DFT results

At the DFT (LDA) level, monoclinic thallium gold iodide TlAuI<sub>2</sub> [C2/m] (remark: doubtful: it includes the strain energy of another functional's geometry) shows an energy of formation of -0.4 eV/atom.
At the hybrid DFT (HSE06) level, cubic ScPtPdIn intermetallic [F-43m] shows an energy of formation of -1.1 eV/atom.
At the DFT (PBEsol) level, tetragonal ScNbMoGa intermetallic [P4mm] shows an energy of formation of -0.3 eV/atom.
At the DFT (LDA) level, MgAg2GeO4 [I-4] shows an energy of formation of -1.5 eV/atom.
According to r2SCAN-L, hexagonal calcium gold arsenide CaAuAs [P6<sub>3</sub>mc] has an energy of formation of -0.9 eV/atom.
At the r2SCAN+D3(BJ) level, TaPt2S3Te3 [Cm] shows an energy of formation of -0.5 eV/atom.
According to DFT (PBEsol), tetragonal strontium platinum zinc nitride Sr<sub>2</sub>PtZnN [P4/mmm] has an energy of formation of -0.5 eV/atom.
When HfSiO4 (I41/amd) is measured, the formation enthalpy is -2050 kJ/mol, or -3.542 eV/atom (powder, 298 K, drop solution calorimetry). According to hybrid DFT (HSE06), hexagonal HfSiO<sub>4</sub> [P6<sub>3</sub>mc] (remark: doubtful) has an energy of formation of -3.2 eV/atom.